AgHg2InS4 (Cm), Au on In's site
functional: r2SCAN+rVV10, against HSE06's band edges
defect-related photoluminescence (PL) peak energy: 0.23 eV
classical capture barrier: 0.05 eV

Ni13Ga9 intermetallic (C2/m, monoclinic)
functional: DFT-r2SCAN
cell volume per atom: 11.9 Å^3/atom
measured: volume 12.32 Å³/atom (diffraction)

La4As3 (lanthanum arsenide) (I-43d, cubic), (100) surface
functional: DFT-r2SCAN
surface energy γ: 0.94 J m⁻²

Zr3O (R-3c), interstitial Si
functional: DFT-r2SCAN
binding energy of an extra silicon atom to the host lattice: -1.21 eV
ΔV on adding one Si atom: 18.6 Å3
change in the cell's net magnetic moment due to a single silicon interstitial: 0.00 Bohr magnetons

PuPt intermetallic (Cmcm, orthorhombic)
functional: DFT-r2SCAN
remark: the magnetic order is undecided
maximum magnetic moment on an individual atom: 4.89 Bohr magnetons
saturation magnetic polarisation J_s: 0.00 T
unsigned degree of spin polarisation at E_F: 0.00 %
magnetic energy difference ΔE = E_other − E_FM (lowest-energy other order): -4 meV per magnetic atom
measured: saturation moment per atom 0.1 μB (CrB type, approximate, magnetization)

K2SiS3 (C2/m)
functional: DFT-HSE06
heat of formation: -1.23 eV/atom

CaFNaO10Si4Sr(010) (P-1, triclinic)
functional: DFT-r2SCAN
surface energy γ: 0.99 J m⁻²

LaS6Sb3(100) (P21/m, monoclinic)
functional: DFT-r2SCAN
surface energy γ: 0.15 J m⁻²

hexagonal Si2Ta
functional: DFT-r2SCAN
particle elongation (Gibbs–Wulff construction): 1.08
Wulff shape flatness: 1
average surface energy of the equilibrium crystal shape: 2.06 J m⁻²
formation energy of a 5 nm nanoparticle: -0.219 eV/atom
equilibrium crystal shape (ECS) sphericity Ψ: 0.95

AgGeP3Si (Cm, monoclinic)
functional: DFT-HSE06
magnetic moment: 0.00 μ_B/atom

BaYCuTe3 (Cmcm)
functional: DFT-HSE06
calculated band-gap energy: 1.16 eV

EuZnSn3 intermetallic (I4mm, tetragonal)
functional: r2SCAN+rVV10
maximum magnetic moment on an individual atom: 6.96 Bohr magnetons
saturation magnetic polarisation J_s: 0.00 T
unsigned degree of spin polarisation at E_F: 0.00 %
magnetic energy difference ΔE = E_other − E_FM (lowest-energy other order): -6.2 meV per magnetic atom

CuCdIn4 intermetallic (I422, tetragonal)
functional: r2SCAN+rVV10
G: 18 GPa
Young's modulus: 49 GPa

alpha-O7V2Zn2, Zn-site Mn
functional: the study of a defect (r2SCAN, against HSE06's band edges)
ΔE_f of the defect at midgap under optimal growth conditions for its formation: -0.46 eV

HfVMo intermetallic (Imma, orthorhombic)
functional: DFT-r2SCAN
crystallographic density D_x: 10.62 g/cm³
energy relative to competing phases: -15 meV/atom
cohesive energy (E_coh): 5.70 eV/atom
density of states at the Fermi level: 1.11 per eV per atom

Zr2TaCo2 intermetallic (I4/mmm, tetragonal)
functional: revTPSS
maximum magnetic moment on an individual atom: 1.10 Bohr magnetons
saturation magnetic polarisation J_s: 0.00 T
unsigned degree of spin polarisation at E_F: 0.00 %
magnetic energy difference ΔE = E_other − E_FM (lowest-energy other order): -13 meV per magnetic atom

LaHo2Si4 (lanthanum holmium silicide) (Immm, orthorhombic), (110) surface
functional: DFT-r2SCAN
workfunction: 3.60 eV

InS (indium sulfide) (R-3m, rhombohedral)
functional: r2SCAN+rVV10
B_0: 32 GPa

NiSi2P3 (Imm2), (132) surface, no spin
functional: DFT-r2SCAN
surface energy γ: 1.00 J m⁻²

GeNi16P5(100) (P-1, triclinic), without spin polarization
functional: DFT-r2SCAN
surface energy γ: 1.87 J m⁻²

Sc3UN4 (Cmmm)
functional: DFT-r2SCAN
cell volume per atom: 12.3 Å^3/atom

La4O30Si4Ti9 (C2/m, monoclinic)
functional: DFT-r2SCAN
magnetic moment: 0.00 μ_B/atom

Sc3Rh4Zn intermetallic (R-3m, rhombohedral)
functional: DFT-r2SCAN
cell volume per atom: 15.6 Å^3/atom

orthorhombic ZnSiN2 (Pna21)
functional: DFT-HSE06
cell volume per atom: 10.3 Å^3/atom

K6PtSb2 (R-3m)
functional: DFT-HSE06
calculated band-gap energy: 0.67 eV

Sc2Ge (Pnma), (201) surface
functional: r2SCAN+rVV10
remark: perhaps lowered by a distortion
surface energy γ: 1.61 J m⁻²

HfTiC2 (hafnium titanium carbide) (R-3m, rhombohedral)
functional: r2SCAN+rVV10
cell volume per atom: 11.3 Å^3/atom

Hf3SnO8 (P-1), (11-2) surface, against: GaAs
functional: HSE06, as a correction to r2SCAN
HSE06 ionisation potential (IP): 7.87 eV
HSE06 electron affinity: 2.88 eV

Bi7Ge6O24Tl (R3, rhombohedral)
functional: r2SCANh
calculated minimum direct band gap: 3.04 eV
calculated energy gap including spin-orbit interaction: 2.84 eV
crystallographic density D_x: 7.19 g/cm³
energy relative to competing phases: 23 meV/atom

Mg16Sn15SiP32 (I-4)
functional: r2SCANh
heat of formation: -0.43 eV/atom

CdCu2GeSe2Te2(113) (Fmm2, orthorhombic)
functional: DFT-r2SCAN
surface energy γ: 0.38 J m⁻²

Sr2NiGe3 (Fmmm), (111) surface, another cut, no spin
functional: DFT-PBEsol
surface energy γ: 0.91 J m⁻²